Computed values

orthorhombic MnEuO3; AM05; elastic stiffness c33: 263 GPa; elastic stiffness c44: 89.2 GPa; elastic stiffness c66: 93.6 GPa
WB4 [P63/mmc]; PBEsol; elastic stiffness c33: 1002 GPa; elastic stiffness c44: 173 GPa; elastic stiffness c66: 220 GPa
Ag [Fm-3m]; r²SCANh; elastic stiffness c33: 119 GPa; elastic stiffness c44: 44.4 GPa; elastic stiffness c66: 44.4 GPa; vs experiment: C44 = 44.8 GPa (single crystal, 293 K, ultrasonic)
CuAl2-type NiZr2; revTPSS; elastic stiffness c33: 176 GPa; elastic stiffness c44: 30.4 GPa; elastic stiffness c66: 12.8 GPa; vs experiment: C33 = 144.8 GPa (single crystal, 293 K), C44 = 23.99 GPa (single crystal, 293 K), C66 = 9.66 GPa (single crystal, 293 K)
clinopyroxene MgCaSi2O6; RPBE; elastic stiffness c33: 238 GPa; elastic stiffness c44: 68.4 GPa; elastic stiffness c66: 53.0 GPa
eulytite (Bi4Si3O12); BEEF-vdW; elastic stiffness c33: 122 GPa; elastic stiffness c44: 47.4 GPa; elastic stiffness c66: 47.4 GPa
fcc Ca; vdW-DF-cx; elastic stiffness c33: 22.3 GPa; elastic stiffness c44: 13.2 GPa; elastic stiffness c66: 13.2 GPa; vs experiment: C44 = 16.3 GPa (inelastic neutron scattering)
AlB2-type VB2 [P6/mmm]; r2SCAN; elastic stiffness c33: 514 GPa; elastic stiffness c44: 235 GPa; elastic stiffness c66: 298 GPa
MgAl2O4 spinel [Fd-3m]; SCAN; elastic stiffness c33: 291 GPa; elastic stiffness c44: 156 GPa; elastic stiffness c66: 156 GPa; vs experiment: C44 = 157.58 GPa (spinel, single crystal, 298 K)
In2SrAs2 [P63/mmc]; r²SCANh; elastic stiffness c33: 98.4 GPa; elastic stiffness c44: 32.3 GPa; elastic stiffness c66: 35.9 GPa
half-Heusler CoTiSb [F-43m]; r²SCAN+D3; elastic stiffness c33: 301 GPa; elastic stiffness c44: 78.6 GPa; elastic stiffness c66: 78.6 GPa
zinc-blende InAs [F-43m]; BLYP; elastic stiffness c33: 61.0 GPa; elastic stiffness c44: 31.0 GPa; elastic stiffness c66: 31.0 GPa; vs experiment: C44 = 39.6 GPa (single crystal, 298 K, adiabatic)
chalcopyrite-type ZnGeP2; vdW-DF-cx; elastic stiffness c33: 126 GPa; elastic stiffness c44: 64.8 GPa; elastic stiffness c66: 64.3 GPa
Cr2ZnO4 [Fd-3m]; PBE+U; elastic stiffness c33: 252 GPa; elastic stiffness c44: 85.2 GPa; elastic stiffness c66: 85.2 GPa
hcp Gd; LDA; elastic stiffness c33: 81.4 GPa; elastic stiffness c44: 21.1 GPa; elastic stiffness c66: 25.3 GPa; vs experiment: C33 = 71.91 GPa (hexagonal, single crystal, 298 K), C44 = 20.77 GPa (single crystal, 300 K)
cubic perovskite ZrBaO3; rev-vdW-DF2; elastic stiffness c33: 312 GPa; elastic stiffness c44: 86.4 GPa; elastic stiffness c66: 86.4 GPa
CoF2 [P42/mnm]; r2SCAN; elastic stiffness c33: 210 GPa; elastic stiffness c44: 37.6 GPa; elastic stiffness c66: 91.8 GPa
orthorhombic SnCaO3; r²SCAN+rVV10; elastic stiffness c33: 267 GPa; elastic stiffness c44: 81.2 GPa; elastic stiffness c66: 101 GPa
filled skutterudite Ru4LaP12; vdW-DF-cx; elastic stiffness c33: 311 GPa; elastic stiffness c44: 105 GPa; elastic stiffness c66: 105 GPa
CuAu-type IrNb; revPBE+D3; elastic stiffness c33: 487 GPa; elastic stiffness c44: 162 GPa; elastic stiffness c66: 57.3 GPa
neighborite (MgNaF3); revTPSS; elastic stiffness c33: 121 GPa; elastic stiffness c44: 40.0 GPa; elastic stiffness c66: 44.6 GPa
TiOCl [Pmmn]; HSE06+D3; elastic stiffness c33: 37.9 GPa; elastic stiffness c44: 16.0 GPa; elastic stiffness c66: 55.9 GPa
NaBrO3 [P213]; BEEF-vdW; elastic stiffness c33: 44.9 GPa; elastic stiffness c44: 14.6 GPa; elastic stiffness c66: 14.6 GPa; vs experiment: C44 = 15.05 GPa (single crystal)
B2 AgMg; vdW-DF3-opt2; elastic stiffness c33: 86.7 GPa; elastic stiffness c44: 50.2 GPa; elastic stiffness c66: 50.2 GPa; vs experiment: C44 = 47.55 GPa (single crystal, 300 K, ultrasonic pulse-echo)
CrOCl [Pmmn]; r²SCAN+U+rVV10; elastic stiffness c33: 34.4 GPa; elastic stiffness c44: 14.1 GPa; elastic stiffness c66: 62.2 GPa
TiP-type MoC; BEEF-vdW; elastic stiffness c33: 461 GPa; elastic stiffness c44: 156 GPa; elastic stiffness c66: 175 GPa
Ti2GeC MAX phase [P63/mmc]; optB86b-vdW; elastic stiffness c33: 301 GPa; elastic stiffness c44: 124 GPa; elastic stiffness c66: 107 GPa
perovskite NiKF3; BLYP; elastic stiffness c33: 128 GPa; elastic stiffness c44: 32.6 GPa; elastic stiffness c66: 32.6 GPa
alpha-SnSe; vdW-DF2; elastic stiffness c33: 22.2 GPa; elastic stiffness c44: 17.9 GPa; elastic stiffness c66: 4.5 GPa
YAB (YAl3(BO3)4) [R32]; HSEsol; elastic stiffness c33: 280 GPa; elastic stiffness c44: 76.4 GPa; elastic stiffness c66: 102 GPa; vs experiment: C33 = 270.9 GPa (295 K, ultrasonic pulse-echo), C44 = 74.9 GPa (295 K, ultrasonic pulse-echo)
chalcopyrite CuInSe2 [I-42d]; HSE06; elastic stiffness c33: 77.9 GPa; elastic stiffness c44: 33.6 GPa; elastic stiffness c66: 32.7 GPa
Ti2CS [P63/mmc]; optB88-vdW; elastic stiffness c33: 356 GPa; elastic stiffness c44: 159 GPa; elastic stiffness c66: 118 GPa